Within HISS+SOC, HfZrPd$_{2}$Ge$_{2}$ [Pmn2$_{1}$] is found to have a cell volume per atom of 16.8 Å³ per atom.

Within r²SCAN, ScPdAg [Cmcm] is found to have a cell volume per atom of 17.5 Å³ per atom.

Measurements on Ag2HgSnSe4 (Pmn21) find a volume of 27.13 Å³/atom (diffraction). Ag$_{2}$HgSnSe$_{4}$ [Pmn2$_{1}$] was studied in r²SCAN, where its cell volume per atom equals 28.2 Å³ per atom.

Within PET-OMAD-S+D3(BJ) (machine-learned potential), SbTeSe [P$\bar{1}$] (remark: doubtful) is found to have a cell volume per atom of 26.4 Å³ per atom.

CrZn$_{3}$Ir$_{5}$ [Imm2] was studied in r²SCAN, where its cell volume per atom equals 13.9 Å³ per atom.

Within PBEsol, HfTa$_{2}$Rh$_{3}$Zn$_{6}$ [Cmm2] is found to have a cell volume per atom of 14.8 Å³ per atom.

Within PBEsol, Pb2TeSe [Pmmm] is found to have a cell volume per atom of 30.9 Å³ per atom.

Within SevenNet-l3i5 (machine-learned potential), YbMgGe [Pnma] is found to have a cell volume per atom of 22.9 Å³ per atom.

Within MACE-MPA-0 (machine-learned potential), Ti$_{6}$CoCu$_{5}$ [C2/m] (remark: doubtful: it relaxed to a cell whose proportions differ from the given one's by over 8%) is found to have a cell volume per atom of 14.2 Å³ per atom.

Fe$_{4}$Pt$_{3}$Pd$_{2}$ [C2/m] was studied in r²SCAN, where its cell volume per atom equals 14.0 Å³ per atom.

Within r2SCAN+SOC, Ti$_{4}$Pd$_{2}$SiGe$_{3}$ [Amm2] is found to have a cell volume per atom of 15.5 Å³ per atom.

Y$_{2}$Ga$_{2}$Se [R$\bar{3}$m] was studied in SevenNet-0 (machine-learned potential), where its cell volume per atom equals 22.7 Å³ per atom.